Computed values

Ge3TeSSe4 (space group #156)
functional: PET-MAD-S 1.6 (machine-learned potential)
remark: doubtful: it includes the strain energy of another functional's geometry
formation energy: -0.10 eV per atom

Sn2SiGe2 (space group #8)
functional: r²SCAN
formation energy: 0.09 eV per atom

Ba2LaNbO6 (space group C2/m)
functional: HSE
computed band gap: 4.59 eV

InNi2U2 (space group #127), +0.8% biaxial strain parallel to (001)
functional: LDA
volume: 17.7 Å³ per atom

InSbS2 (space group C2/m)
functional: HSE
computed band gap: 0.99 eV

C2Cl4N3P (space group Cmcm)
functional: HSE06+D3(BJ)
remark: without LO-TO splitting
highest zone-center phonon frequency: 1587 cm⁻¹

Hg3CoTi4 (space group #123)
functional: LDA
net magnetic moment: 0.00 μB per atom

Rh5Co3 (space group #123), using the Co3Pt5 cell parameters
functional: PBEsol+DMFT
largest lasting moment of a d shell in the paramagnet: 1.146 μB
largest instantaneous moment of a d shell: 1.806 μB
mass enhancement of the quasiparticles: 2.205

In2Ni3Te2 (space group #12), +1.5% biaxial strain parallel to (100)
functional: HSE
density of states within about 0.2 eV of the Fermi level: 0.318 states/eV per atom

Co4MnTi (space group #216)
functional: r²SCAN
remark: doubtful
net magnetic moment: 1.54 μB per atom

Ag2GeS3 (space group Cm)
functional: r²SCAN
density of states within about 0.4 eV of the Fermi level: 0.366 states/eV per atom

CoFe3Si4 (space group #146), +2.4% biaxial strain parallel to (0001)
functional: GGA-PBEsol
volume: 11.0 Å³ per atom

SnPb3S4 (space group #221)
functional: r²SCAN
longitudinal speed of sound in a polycrystal: 3.834 km/s
transverse speed of sound in a polycrystal: 2.168 km/s
elastic Debye temperature: 242.0 K

germanium diselenide (GeSe2) (space group #122), +2.4% biaxial strain parallel to (001)
functional: HSE
mean electron effective mass: 0.73 electron masses

WPtS4 (space group P-3m1)
functional: SCAN
density of states within about 0.2 eV of the Fermi level: 0.183 states/eV per atom

Co2Rh2Y4BC (space group #139), uniaxial [001] strain of -1.5%
functional: TM
net magnetic moment: 0.17 μB per atom

PtCo (space group #164)
functional: r²SCAN
formation energy: -0.07 eV per atom
expt.: PtCo (P4/mmm): formation enthalpy -25 kJ/mol (thermochemical compilation)

Hg2SnPb2Te5 (space group #160)
functional: AM05
density of states within about 0.2 eV of the Fermi level: 0.208 states/eV per atom

Hf4Se7Te (space group #156)
functional: HSEsol
computed band gap: 0.00 eV

TaTiAlMo5 (space group I4mm)
functional: HSE
formation energy: -0.03 eV per atom

Ga4ScY3O12 (space group #6)
functional: MACE-MPA-0 (machine-learned potential)
lowest optical phonon at the zone centre (negative if imaginary): 98.45 cm⁻¹

PuRu2 (space group Fd-3m)
functional: r²SCAN
remark: doubtful
lowest optical phonon at the zone centre (negative if imaginary): 85.03 cm⁻¹

C6H5FN2 (space group #2), external pressure of 3 GPa
functional: rVV10
remark: doubtful
mean electron effective mass: 5.01 electron masses

PbSnSeTe (space group #129), -0.75% biaxial strain parallel to (001)
functional: rev-vdW-DF2
energy relative to the unstrained cell: 1.492 meV/atom
mean in-plane stress, positive in tension: -1.028 GPa

V2NiCoSb4 (space group #164), -1.5% biaxial strain parallel to (0001)
functional: PBEsol+DMFT
largest lasting moment of a d shell in the paramagnet: 0.591 μB
largest instantaneous moment of a d shell: 2.072 μB
mass enhancement of the quasiparticles: 1.471

Mo3W4Nb2 (space group #164)
functional: HSE
computed band gap: 0.00 eV

ZrNbSi2P2 (space group P4mm)
functional: GGA-PBEsol
remark: without LO-TO splitting
highest zone-center phonon frequency: 428 cm⁻¹

Fe2SrO4 (space group #74)
functional: HSE
volume: 12.7 Å³ per atom
expt.: Fe2SrO4 (P21/c): volume 14.32 Å³/atom (diffraction)

GaPd3Ca2 (space group #166)
functional: r²SCAN+rVV10
formation energy: -0.80 eV per atom

Na6H4ClF (space group C2/m)
functional: GGA-PBEsol
shear modulus (Hill average): 17.45 GPa
Young's modulus (Hill average): 42.60 GPa
Poisson's ratio (Hill average): 0.221
longitudinal speed of sound in a polycrystal: 5.209 km/s
transverse speed of sound in a polycrystal: 3.119 km/s

C2H3AgClN (space group #11)
functional: SG4
hole mass (harmonic mean over directions): 2.626 m_e

AlMn3 (space group #194), using the Mn3Ga cell parameters
functional: LDA
net magnetic moment: 0.36 μB per atom